DFT results

r²SCAN predicts that K2Na(NH2)3 (P42/m) (remark: without LO-TO splitting) has a highest phonon wavenumber at q = 0 (without LO–TO splitting) of 3455 cm⁻¹.

r²SCAN+U gives WP3O9 (Cc) (remark: without LO-TO splitting) a highest phonon wavenumber at q = 0 (without LO–TO splitting) of 1336 cm⁻¹.

r²SCAN predicts that BaCuTe2O7 (Ama2) (remark: without LO-TO splitting) has a highest phonon wavenumber at q = 0 (without LO–TO splitting) of 777 cm⁻¹.

r²SCAN+U predicts that SrGeMoO5 (C2/c) (remark: without LO-TO splitting) has a highest phonon wavenumber at q = 0 (without LO–TO splitting) of 814 cm⁻¹.

r²SCAN predicts that Sr2ZnGe2O7 (P-421m) (remark: without LO-TO splitting) has a highest phonon wavenumber at q = 0 (without LO–TO splitting) of 853 cm⁻¹.

In the lab, CuWO4 (P-1) shows a highest zone-centre phonon of 905.9 cm⁻¹ (single crystal, Raman scattering). r²SCAN gives triclinic cupric tungstate (P-1) (remark: without LO-TO splitting) a highest phonon wavenumber at q = 0 (without LO–TO splitting) of 895 cm⁻¹.

r²SCAN+rVV10 predicts that Pb2Cu3O2(NO3)2(SeO3)2 (Cmc21) (remark: without LO-TO splitting) has a highest phonon wavenumber at q = 0 (without LO–TO splitting) of 1399 cm⁻¹.

r²SCAN gives CsTa3O6(SeO3)2 (P-3m1) (remark: has imaginary modes; without LO-TO splitting) a highest phonon wavenumber at q = 0 (without LO–TO splitting) of 1038 cm⁻¹.

r²SCAN+rVV10 predicts that germanium triphosphide (GeP3) (R-3m) (remark: without LO-TO splitting) has a highest phonon wavenumber at q = 0 (without LO–TO splitting) of 421 cm⁻¹.

r²SCAN+U gives Ba3FeIr2O9 (P63/mmc) (remark: without LO-TO splitting) a highest phonon wavenumber at q = 0 (without LO–TO splitting) of 719 cm⁻¹.

r²SCAN predicts that Zn3Sb4O6F6 (I-43m) (remark: has imaginary modes; without LO-TO splitting) has a highest phonon wavenumber at q = 0 (without LO–TO splitting) of 718 cm⁻¹.

r²SCAN gives Bi3Ga5O12 (Ia-3d) (remark: without LO-TO splitting) a highest phonon wavenumber at q = 0 (without LO–TO splitting) of 718 cm⁻¹.

r²SCAN gives zinc tin diphosphide (ZnSnP2) (P-4m2) (remark: without LO-TO splitting) a highest phonon wavenumber at q = 0 (without LO–TO splitting) of 336 cm⁻¹.

r²SCAN+rVV10 predicts that Cs3Er2I9 (P63/mmc) (remark: without LO-TO splitting) has a highest phonon wavenumber at q = 0 (without LO–TO splitting) of 166 cm⁻¹.

r²SCAN+rVV10 predicts that BaSr5Te6 (C2/m) (remark: without LO-TO splitting) has a highest phonon wavenumber at q = 0 (without LO–TO splitting) of 145 cm⁻¹.

r²SCAN predicts that SrLa2SnN4 (Cmcm) (remark: has imaginary modes; without LO-TO splitting) has a highest phonon wavenumber at q = 0 (without LO–TO splitting) of 701 cm⁻¹.

r²SCAN predicts that TiW (Cmmm) (remark: without LO-TO splitting) has a highest phonon wavenumber at q = 0 (without LO–TO splitting) of 285 cm⁻¹.

r²SCAN+rVV10 predicts that CuH10C10P2O2I (C2) (remark: without LO-TO splitting) has a highest phonon wavenumber at q = 0 (without LO–TO splitting) of 3552 cm⁻¹.

r²SCAN+U gives CoZrSbO6 (P42nm) (remark: without LO-TO splitting) a highest phonon wavenumber at q = 0 (without LO–TO splitting) of 796 cm⁻¹.

r²SCAN+rVV10 predicts that Ge2SeS (Pmc21) (remark: without LO-TO splitting) has a highest phonon wavenumber at q = 0 (without LO–TO splitting) of 312 cm⁻¹.

r²SCAN gives K5Na(S2O6)2Cl2 (P4/mnc) (remark: has imaginary modes; without LO-TO splitting) a highest phonon wavenumber at q = 0 (without LO–TO splitting) of 1275 cm⁻¹.

r²SCAN gives Al3Sn(BO3)4 (R32) (remark: without LO-TO splitting) a highest phonon wavenumber at q = 0 (without LO–TO splitting) of 1330 cm⁻¹.

Measurements on Sr2CaWO6 (P21/c) find a highest zone-centre phonon of 818 cm⁻¹ (powder, Raman). r²SCAN gives Sr2CaWO6 (I4/m) (remark: has imaginary modes; without LO-TO splitting) a highest phonon wavenumber at q = 0 (without LO–TO splitting) of 838 cm⁻¹.

r²SCAN gives Rb2HgO2 (I4/mmm) (remark: without LO-TO splitting) a highest phonon wavenumber at q = 0 (without LO–TO splitting) of 616 cm⁻¹.

r²SCAN gives ScAl(BO3)2 (R-3) (remark: without LO-TO splitting) a highest phonon wavenumber at q = 0 (without LO–TO splitting) of 1252 cm⁻¹.

r²SCAN gives BaZnSn (P63/mmc) (remark: without LO-TO splitting) a highest phonon wavenumber at q = 0 (without LO–TO splitting) of 171 cm⁻¹.

r²SCAN gives Sc3As2S (Immm) (remark: without LO-TO splitting) a highest phonon wavenumber at q = 0 (without LO–TO splitting) of 277 cm⁻¹.

r²SCAN gives WAl4 (Cm) (remark: without LO-TO splitting) a highest phonon wavenumber at q = 0 (without LO–TO splitting) of 440 cm⁻¹.

r²SCAN+rVV10 gives MgCdTe2 (P3m1) (remark: without LO-TO splitting) a highest phonon wavenumber at q = 0 (without LO–TO splitting) of 221 cm⁻¹.

r²SCAN gives Ba3SrIr2O9 (C2/c) (remark: without LO-TO splitting) a highest phonon wavenumber at q = 0 (without LO–TO splitting) of 767 cm⁻¹.

r²SCAN predicts that SnSi2As4 (P-42m) (remark: without LO-TO splitting) has a highest phonon wavenumber at q = 0 (without LO–TO splitting) of 415 cm⁻¹.

r²SCAN+U gives MnAl2WO8 (Cmmm) (remark: without LO-TO splitting) a highest phonon wavenumber at q = 0 (without LO–TO splitting) of 895 cm⁻¹.